Calculated properties

| formula | space group | system | theory | remark | net spin moment [μ_B/atom] | experimental value |
|---|---|---|---|---|---|---|
| AgNi$_{2}$AlO$_{4}$ | I$\bar{4}$2m, No. 121 | (110) plane strained biaxially by +2.4% | DFT-PBEsol | - | 0.50 | - |
| MnGa$_{4}$ | Im$\bar{3}$m, No. 229 | (111) plane strained biaxially by +2% | DFT (r2SCAN) | - | 0.00 | - |
| VTl$_{2}$F$_{4}$ | I4/mmm, No. 139 | - | rMS-RPBEl | - | 0.43 | - |
| VCl2 | C2/m | - | rVV10 | - | 0.00 | - |
| WHfMoO₆ | No. 1 | - | optPBE-vdW | not the ground state | 0.22 | - |
| CuScBiCrO$_{6}$ | Cm, No. 8 | - | DFT (r2SCAN) | - | 0.30 | - |
| NiCuZnAl | F$\bar{4}$3m, No. 216 | fixed PdCuZnAl cell | DFT-PBEsol | - | 0.00 | - |
| Mn$_{2}$CoGa | F$\bar{4}$3m, No. 216 | (001) plane strained biaxially by +3.6% | mBEEF | - | 2.01 | unstrained Mn2CoGa (F-43m): saturation moment per atom = 0.5125 μB (polycrystal, 5 K, SQUID VSM magnetisation) |
| hexagonal Gd$_{2}$O$_{3}$ | - | shear strain of +1.12% between the [1$\bar{1}$00] and [0001] directions | hybrid DFT (HSE06) | - | 2.80 | - |
| FeNi$_{2}$Cu | P4/mmm, No. 123 | - | TM | - | 0.91 | - |
| Gd$_{2}$Si$_{2}$O$_{7}$ | C2/m, No. 12 | under an applied pressure of 10 GPa | BEEF-vdW | - | 1.27 | - |
| MoCuNi2 | I4/mmm | on the lattice of MoPtNi2 | HISS | - | 0.29 | - |
| CoNi$_{2}$Pd | R$\bar{3}$m, No. 166 | - | hybrid DFT (HSE06) | doubtful: the cells may be in different spin or electronic states, so their differences needn't come from the stated change | 1.02 | - |
| TiFeCoSi | F$\bar{4}$3m, No. 216 | - | LAK | - | 0.25 | saturation moment per atom = 0.3108 μB (magnetometry) |
| LaTi$_{2}$InC | P4/mmm, No. 123 | - | DFT-PBEsol | - | 0.12 | - |
| CoCuAl$_{2}$ | P4/mmm, No. 123 | fixed TiCuAl$_{2}$ cell | hybrid DFT (HSE06) | - | 0.30 | - |
| MnCr2Se4 | P-1 | -3% biaxial strain in the (001) plane | HISS | doubtful | 0.00 | - |
| TiIrAg$_{2}$ | P4/mmm, No. 123 | - | SCAN | - | 0.19 | - |
| ZrCoPtZn | F-43m | on the lattice of ZrCoNiZn | rSCAN | - | 0.25 | - |
| Mn$_{2}$RuC$_{6}$As$_{6}$ | P$\bar{3}$1m, No. 162 | - | DFT-PBEsol | - | 0.67 | - |
| Fr2RhF5 | P4/mmm | -1% biaxial strain in the (001) plane | DFT-PBEsol | - | 0.02 | - |
| CaMnSn | P4/nmm, No. 129 | - | DFT (LDA) | not the ground state | 1.33 | - |
| Cs$_{2}$CrF$_{5}$ | P4/mmm, No. 123 | - | HISS | - | 0.00 | - |
| GdCuMnGe$_{2}$ | I$\bar{4}$m2, No. 119 | (100) plane strained biaxially by -3.6% | PBEsol+U | - | 2.02 | - |